Calculated properties

Experiment gives unstrained LiInO2 (tetragonal α-LiFeO2 structure, I41/amd) a = 4.3, c = 9.32 Å. At the PBEsol level, LiInO2 in I41/amd (-1.2% biaxial strain in the (001) plane) shows a lattice constant a of 4.287 Å, a lattice constant c of 9.468 Å, a density of 5.869 g/cm³, a mean distance to the nearest neighbour of 2.150 Å, a shortest distance from O to its first shell of neighbours of 2.150 Å and a longest distance from O to its first shell of neighbours of 2.196 Å. According to PBEsol, Ti2SrBaO6 in Amm2, #38 (+2.4% biaxial strain in the (001) plane) has a lattice constant a of 8.026 Å, a lattice constant b of 5.713 Å, a lattice constant c of 5.524 Å, a density of 5.464 g/cm³, a mean distance to the nearest neighbour of 2.062 Å and a shortest distance from O to its first shell of neighbours of 1.875 Å. Experimentally, VC (B1 (NaCl), Fm-3m) at ambient pressure has a = 4.166 Å. Experimentally, VC (face-centred cubic, Fm-3m) at ambient pressure has a density of 5.77 g/cm³. According to PBEsol, rock-salt VC (at 6 GPa) has a lattice constant a of 4.105 Å, a density of 6.046 g/cm³, a mean distance to the nearest neighbour of 2.052 Å, a shortest distance from C to its first shell of neighbours of 2.052 Å, a longest distance from C to its first shell of neighbours of 2.052 Å and a change in volume of -1.771 %. At the PBEsol level, CrCo2CuO4 in C2/m, #12 (-0.5% biaxial strain in the (001) plane) shows a lattice constant a of 11.42 Å, a lattice constant b of 2.833 Å, a lattice constant c of 4.938 Å, a density of 6.238 g/cm³, a mean distance to the nearest neighbour of 1.876 Å and a shortest distance from Cr to its first shell of neighbours of 1.875 Å. According to PBE+D3(BJ), Ga2In2Se3Te in P3m1, #156 has a lattice constant a of 3.965 Å, a lattice constant c of 16.60 Å, a density of 5.389 g/cm³, a mean distance to the nearest neighbour of 2.605 Å, a shortest distance from Te to its first shell of neighbours of 2.792 Å and a longest distance from Te to its first shell of neighbours of 2.792 Å. At the r2SCAN level, Zr3N2O3 in Cmc21, #36 (-2.25% biaxial strain in the (001) plane) shows a lattice constant a of 3.878 Å, a lattice constant b of 10.51 Å, a lattice constant c of 11.00 Å, a density of 5.184 g/cm³, a mean distance to the nearest neighbour of 2.048 Å and a shortest distance from N to its first shell of neighbours of 2.019 Å. At the PBEsol level, ordered Sn0.125Ge0.875 in Amm2, #38 (+2% uniaxial strain along [100]) shows a lattice constant a of 4.181 Å, a lattice constant b of 8.184 Å, a lattice constant c of 11.52 Å, a density of 5.285 g/cm³, a mean distance to the nearest neighbour of 2.488 Å and a shortest distance from Sn to its first shell of neighbours of 2.586 Å. At the r2SCAN level, WTiSi2 in Pmc21 (+0.75% uniaxial strain along [010]) shows a lattice constant a of 3.892 Å, a lattice constant b of 4.866 Å, a lattice constant c of 6.056 Å, a density of 8.335 g/cm³, a mean distance to the nearest neighbour of 2.487 Å and a shortest distance from W to its first shell of neighbours of 2.529 Å. At the PBEsol level, GaScYN3 in I4mm, #107 shows a lattice constant a of 3.209 Å, a lattice constant c of 14.02 Å, a density of 5.647 g/cm³ and a mean distance to the nearest neighbour of 2.129 Å. According to PBE, Pb2Ag2ZrCa in P-62m, #189 (at 2 GPa) has a lattice constant a of 7.282 Å, a lattice constant c of 9.256 Å, a density of 8.923 g/cm³ and a mean distance to the nearest neighbour of 2.935 Å. Experiment gives unstrained CuCl (P63mc) a = 3.91, c = 6.42 Å (high-temperature form, above 412 C). Experiment gives unstrained CuCl (cubic, F-43m) a density of 4.14 g/cm³ (298 K). According to PBE, wurtzite CuCl in P63mc, #186 (-1% biaxial strain in the (0001) plane) has a lattice constant a of 3.792 Å, a lattice constant c of 6.408 Å, a density of 4.120 g/cm³, a mean distance to the nearest neighbour of 2.325 Å, a shortest distance from Cu to its first shell of neighbours of 2.325 Å and a longest distance from Cu to its first shell of neighbours of 2.359 Å. According to PBE, Ni3HoGe7 in R-3c, #167 has a lattice constant a of 7.863 Å and a lattice constant c of 19.97 Å. At the PBE level, FeSrCO2 in P4/mmm, #123 (no spin) shows a lattice constant a of 4.024 Å, a lattice constant c of 3.580 Å, a density of 5.370 g/cm³ and a mean distance to the nearest neighbour of 2.059 Å. In experiments on MgO (Fm-3m), a = 4.212 Å (rocksalt, quoted experiment) and the density is 3.6 g/cm³ (periclase, specific gravity). According to r2SCAN, MgO in Fm-3m has a lattice constant a of 4.195 Å, a density of 3.626 g/cm³, a mean distance to the nearest neighbour of 2.097 Å and a shortest distance from Mg to another atom of 2.097 Å. At the PBE+D3(BJ) level, In2SbBi in P4mm (+1.5% biaxial strain in the (001) plane) shows a lattice constant a of 4.965 Å, a lattice constant c of 13.96 Å, a density of 8.114 g/cm³, a mean distance to the nearest neighbour of 3.083 Å, a shortest distance from Sb to its first shell of neighbours of 3.042 Å and a longest distance from Sb to its first shell of neighbours of 3.068 Å. In experiments on CrSb (NiAs type (B8), P63/mmc) at ambient pressure, a = 4.12, c = 5.48 Å. In experiments on CrSb (hexagonal, P63/mmc) at ambient pressure, the density is 7.11 g/cm³ (298 K). According to LDA, NiAs-type CrSb (at 7.5 GPa) has a lattice constant a of 3.814 Å, a lattice constant c of 5.519 Å, a density of 8.301 g/cm³, a mean distance to the nearest neighbour of 2.598 Å, a shortest distance from Sb to its first shell of neighbours of 2.598 Å and a longest distance from Sb to its first shell of neighbours of 2.598 Å. At the PBE+U level, VTlGe2O6 in C2/c, #15 shows a lattice constant a of 10.44 Å, a lattice constant b of 9.504 Å, a lattice constant c of 5.654 Å and a β of the conventional cell of 104.4 °. At the PBEsol level, W4VGe3Si7 in Cm, #8 (-1.2% biaxial strain in the (100) plane) shows a lattice constant a of 19.94 Å, a lattice constant b of 4.498 Å, a lattice constant c of 4.509 Å, a density of 9.921 g/cm³, a mean distance to the nearest neighbour of 2.569 Å and a shortest distance from W to its first shell of neighbours of 2.584 Å. As measured, Si3N4 (β, P63/m) at ambient pressure has a = 7.595, c = 2.902 Å (X-ray diffraction) and a density of 3190 kg/m³ (theoretical pore-free density). According to PBE, beta-Si3N4 in P63/m, #176 (at 8 GPa) has a lattice constant a of 7.576 Å, a lattice constant c of 2.896 Å, a density of 3.236 g/cm³, a mean distance to the nearest neighbour of 1.727 Å, a shortest distance from N to its first shell of neighbours of 1.724 Å and a longest distance from N to its first shell of neighbours of 1.730 Å. According to PBE, GeSi2O6 in C222, #21 (at 4 GPa) has a lattice constant a of 5.117 Å, a lattice constant b of 8.943 Å, a lattice constant c of 5.664 Å, a density of 2.880 g/cm³, a mean distance to the nearest neighbour of 1.626 Å and a change in volume of -3.306 %. According to PBE+D3(BJ), Bi2SSeTe in R3m, #160 (+0.5% biaxial strain in the (0001) plane) has a lattice constant a of 4.192 Å, a lattice constant c of 28.50 Å, a density of 7.540 g/cm³, a mean distance to the nearest neighbour of 2.952 Å, a shortest distance from S to its first shell of neighbours of 2.969 Å and a longest distance from S to its first shell of neighbours of 3.007 Å. According to PBE+U, AlMn4ScO7 in P63/mmc, #194 has a lattice constant a of 3.357 Å and a lattice constant c of 33.88 Å. According to PBEsol, AlAuMn2 in Pmmm, #47 (-1.5% biaxial strain in the (001) plane) has a lattice constant a of 2.760 Å, a lattice constant b of 3.648 Å, a lattice constant c of 5.488 Å, a density of 10.03 g/cm³, a mean distance to the nearest neighbour of 2.630 Å and a shortest distance from Au to its first shell of neighbours of 2.707 Å. In experiments on unstrained HgO (trigonal, P3121), a = 3.577, c = 8.681 Å and the density is 11.14 g/cm³. According to PBE+D3(BJ), HgO in P3221, #154 (-0.75% biaxial strain in the (0001) plane) has a lattice constant a of 3.622 Å, a lattice constant c of 8.861 Å, a density of 10.72 g/cm³, a mean distance to the nearest neighbour of 2.073 Å, a shortest distance from O to its first shell of neighbours of 2.073 Å and a longest distance from O to its first shell of neighbours of 2.073 Å. Experiment gives CuBa2Tl2O6 (I4/mmm) a = 3.859, c = 23.152 Å (2021, tetragonal, ceramic, 298 K, Cu-rich starting composition, powder x-ray diffraction) and a density of 8.06 g/cm³. At the PBE level, Tl-2201 (CuBa2Tl2O6) in I4/mmm, #139 shows a lattice constant a of 3.907 Å, a lattice constant c of 23.85 Å, a density of 7.690 g/cm³, a mean distance to the nearest neighbour of 2.144 Å, a shortest distance from Cu to its first shell of neighbours of 1.954 Å and a longest distance from Cu to its first shell of neighbours of 1.954 Å. Experimentally, GaFeO3 (orthorhombic, Pna21) has a density of 5.53 g/cm³ (single crystal, X-ray density, Ga(2-x)Fe(x)O3 with x near 1, X-ray diffraction). At the PBEsol level, GaFeO3 in R32, #155 shows a lattice constant a of 4.998 Å, a lattice constant c of 13.55 Å, a density of 5.899 g/cm³ and a mean distance to the nearest neighbour of 1.915 Å. At the PBE level, IrRuSi4 in R-3m, #166 (+1% biaxial strain in the (0001) plane) shows a lattice constant a of 4.071 Å, a lattice constant c of 19.43 Å, a density of 7.246 g/cm³, a mean distance to the nearest neighbour of 2.461 Å, a shortest distance from Si to its first shell of neighbours of 2.451 Å and a longest distance from Si to its first shell of neighbours of 2.495 Å. According to PBE+U, AlMn2Gd2 in Cmce, #64 has a lattice constant a of 5.667 Å, a lattice constant b of 9.738 Å and a lattice constant c of 7.750 Å. According to rVV10, Mn2AsBr in P3m1 (at 4 GPa) has a lattice constant a of 3.758 Å, a lattice constant c of 6.659 Å, a density of 5.398 g/cm³, a mean distance to the nearest neighbour of 2.474 Å, a shortest distance from Mn to its first shell of neighbours of 2.432 Å and a longest distance from Mn to its first shell of neighbours of 2.758 Å. According to PBEsol, RbAgBr2 in P-3m1 has a lattice constant a of 4.296 Å, a lattice constant c of 7.463 Å, a density of 4.917 g/cm³ and a mean distance to the nearest neighbour of 3.002 Å. At the PBE level, ZnCoOTe in R3m, #160 (-0.5% biaxial strain in the (0001) plane) shows a lattice constant a of 3.480 Å, a lattice constant c of 19.25 Å, a density of 6.611 g/cm³, a mean distance to the nearest neighbour of 2.095 Å, a shortest distance from O to its first shell of neighbours of 1.970 Å and a longest distance from O to its first shell of neighbours of 2.025 Å. According to PBEsol, ordered MnSe0.5Te0.5 in P-6m2, #187 (-2.4% uniaxial strain along [0001]) has a lattice constant a of 3.834 Å, a lattice constant c of 6.067 Å, a density of 6.802 g/cm³, a mean distance to the nearest neighbour of 2.652 Å, a shortest distance from Mn to its first shell of neighbours of 2.619 Å and a longest distance from Mn to its first shell of neighbours of 2.799 Å.